CoNiSe2 (P4/nmm) by r2SCAN => density ρ 6.01 g/cm³, cohesive energy 3.83 eV/atom
CoAgCl3 (R-3c) by r2SCAN => net magnetic moment μ 0.00 μ_B/atom
TiMnCa2O6 (P21/c) by r2SCAN+U => volume 10.7 Å3/atom
La3B2N4 (Immm) by PBE => density ρ 6.37 g/cm³, energy above the convex hull of competing phases -19 meV per atom, cohesive energy 6.45 eV/atom, N(EF) 0.13 per eV per atom [expt.: density 6.43 g/cm³ (orthorhombic, single crystal, calculated from X-ray cell, X-ray diffraction)]
Al4TiZr2Si3 (Cmmm) by PBE => net magnetic moment μ 0.00 μ_B/atom
BaLiSF (R-3m) by HSE06 => calculated direct gap Eg^dir 4.74 eV, density ρ 3.75 g/cm³, energy above the convex hull of competing phases 88 meV per atom
TaCsN2 (I-42d) by HSEsol => calculated direct gap Eg^dir 3.32 eV, density ρ 6.89 g/cm³, energy above the convex hull of competing phases -184 meV per atom [expt.: TaCsN2 (Fd-3m): band gap 2.2 eV (powder, diffuse reflectance)]
Bi2S3 (P-3m1) by r2SCANh => net magnetic moment μ 0.00 μ_B/atom